Calculated properties

When a neutral vacancy on the Zn sublattice (V_{Zn}) in Ni3Zn (space group I4/mmm, No. 139) (Ni-rich limit, 32-atom supercell) is calculated with GGA-PBEsol, the formation energy is 2.0 eV.

When a neutral Ge vacancy (site 1 of 6) in Ge6SiC (space group R3m) (32-atom cell, from the pure elements) is calculated with DFT-LDA (remark: doubtful: it includes the strain energy of another functional's geometry), the formation energy is 2.2 eV.

When Mo2VReTe8 (space group Imm2, No. 44) is calculated with HSE, the calculated energy band gap is 0.9 eV.

We ran HSE on a neutral vacancy on the Ta sublattice (V_{Ta}) (14-fold site) in Ta7Ir (space group Pm-3, No. 200) (Ta-rich limit, 32-atom supercell) (remark: doubtful: it includes the strain energy of another functional's geometry) and found that its formation energy is 3.9 eV.

When Pt4In7Fe (space group Immm, No. 71) (two solute atoms near each other) is calculated with TM (remark: doubtful: it includes the strain energy of another functional's geometry), the defect–defect interaction energy (negative if attractive) is -0.088 eV.

We ran WC on a neutral vacancy on the Cu sublattice (V_{Cu}) in CuInCl4 (space group I-4, No. 82) (30-atom host supercell, chemical potentials taken from the elemental phases) and found that its formation energy is 0.5 eV.

We ran HSE on a neutral vacancy on the As sublattice (V_{As}) in Sc2AsSe (space group P4/mmm, No. 123) (32-atom host supercell, chemical potentials taken from the elemental phases) (remark: doubtful: it includes the strain energy of another functional's geometry) and found that its formation energy is 3.8 eV.

When BiInO3 (space group Pnma) is calculated with r²SCAN, the E_f is -1.6 eV/atom.

When Ag2Ga2TeSe3 (space group Fmm2, No. 42) is calculated with r²SCAN, the E_f is -0.4 eV/atom.

When CsRb2Ag3Sb2 (space group R-3m, No. 166) is calculated with GGA-PBEsol, the m_e* is 0.29 m₀.

We ran mBEEF on Ba2NiP (space group R3m, No. 160) and found that its mean density of states in a window of roughly ±0.2 eV centred on E_F is 0.641 states/eV per atom and its Fermi velocity averaged over the Fermi surface is 3.573 10⁵ m/s.

We ran optB88-vdW on TaNbGe (space group Pnma, No. 62) and found that its mean density of states in a window of roughly ±0.4 eV centred on E_F is 0.400 states/eV per atom.

We ran BLYP on the (101) surface of CsCo2S2 (space group I4/mmm) (3.6 Å film) and found that its work function φ is 3.5 eV.

We ran MACE-MPA-0 (machine-learned potential) on Li6TaNbO8 (space group P-1) and found that its G_VRH is 43.23 GPa, its polycrystalline Young's modulus (Hill) is 112.9 GPa, its highest zone-center phonon frequency of the computed cell is 721.8 cm⁻¹, its polycrystalline Poisson's ratio ν (Hill average) is 0.306, its polycrystalline longitudinal sound velocity is 5.718 km/s and its polycrystalline transverse sound velocity is 3.025 km/s.

When MgScNi (space group P-62m, No. 189) is calculated with MACE-MPA-0 (machine-learned potential), the G_VRH is 28.89 GPa, the polycrystalline Young's modulus (Hill) is 76.87 GPa, the elastic tensor component C11 is 103.4 GPa, the elastic tensor component C12 is 54.72 GPa, the elastic tensor component C13 is 67.08 GPa and the elastic tensor component C33 is 95.88 GPa.

When a Br dopant on a C site (Br_{C}) in wurtzite SiC (substitution level 1/36) is calculated with HSE, the calculated largest E_g near the Fermi energy is 2.404 eV and the calculated HOMO-LUMO energy gap ΔE_HL is 0.000 eV. Experimentally, undoped SiC (2H, P63mc) has a band gap of 3.2 eV.

We ran SCAN on the Cs3Cl2Br(10-10) surface (space group P-3m1, No. 164) (12.8 Å thick film) and found that its electron affinity χ is 1.3 eV.

When Lu substituting for Hf in Mg2HfSnO6 (space group R3) (1 in 4) is calculated with r²SCAN (remark: doubtful), the average nearest-neighbor distance at the 6-coordinate dopant site is 2.182 Å.

When CaVAs2O8 (space group C2/m, No. 12) is calculated with MACE-MPA-0 (machine-learned potential), the compression modulus is 62 GPa.

When a neutral vacancy on the Zr sublattice (V_{Zr}) (next to 1 Y, 4 Zn and 8 Zr) in YZr2Zn (space group P4mm, No. 99) (periodic cell with 32 atoms) is calculated with r²SCAN, the mean density of states in a window of roughly ±0.4 eV centred on E_F is 0.956 states/eV per atom.

We ran revPBE0 on ramsdellite TiO2 and found that its median of the optical transition energies is 8.512 eV.

We ran HISS on SrMg5P4 (space group P-3m1, No. 164) and found that its m_e* is 0.46 m₀.

We ran HSE on a thin film exposing the (110) face of AgCu3 (approximately 8 Å thick, {100} in cubic notation, with rhodium replacing the outermost silver) and found that its mean density of states in a window of roughly ±0.2 eV centred on E_F is 0.272 states/eV per atom.

We ran AM05 on an In dopant on a Ga site (In_{Ga}) (5-fold site) in Ca2Zn4Ga3Al (space group C222, No. 21) (substitution level 1/9) and found that its mean density of states in a window of roughly ±0.4 eV centred on E_F is 0.329 states/eV per atom.

We ran DD-RSH-CAM on a neutral vacancy on the Ga sublattice (V_{Ga}) (site 2 of 2) in Ga3Al4N7 (space group C2/m, No. 12) (periodic cell with 42 atoms) and found that its calculated HOMO-LUMO energy gap ΔE_HL is 0.000 eV, its total magnetic moment per cell is 3 μB and its maximum site-projected spin moment is 0.413 μB.

When a Ge dopant on a Ga site (Ge_{Ga}) (next to 5 Ga, 1 Sn and 6 Ti) in Ti4Ga5Sn (space group P4/m, No. 83) (substitution level 1/15) is calculated with SOGGA11 (remark: doubtful: it includes the strain energy of another functional's geometry), the substitution energy is -0.1 eV.

We ran r²SCAN on the NbRh(110) surface (space group Pmma, No. 51) (3.7 Å thick film) and found that its mean density of states in a window of roughly ±0.2 eV centred on E_F is 0.743 states/eV per atom.

When LaCuS2 (space group Pnma, No. 62) is calculated with DFT-LDA, the calculated energy band gap is 1.7 eV.

We ran HLE16 on K4AgCl5 (space group I4) and found that its m_e* is 0.87 m₀.

When Cs2SrGe2Se4 (space group C2/m, No. 12) is calculated with PBEsol+D3(BJ) (remark: doubtful: it includes the strain energy of another functional's geometry), the E_f is -1.1 eV/atom.

We ran r²SCAN+D3(BJ) on rock-salt ScSe (space group Fm-3m) and found that its cell volume per atom is 20 Å³/atom. Measurements on it find a volume of 20.09 Å³/atom (diffraction).

When a K dopant on a Na site (K_{Na}) in NaAgF2 (space group P63/mmc, No. 194) (substitution level 1/8) is calculated with HSE, the calculated largest E_g near the Fermi energy is 3.250 eV and the calculated HOMO-LUMO energy gap ΔE_HL is 3.250 eV.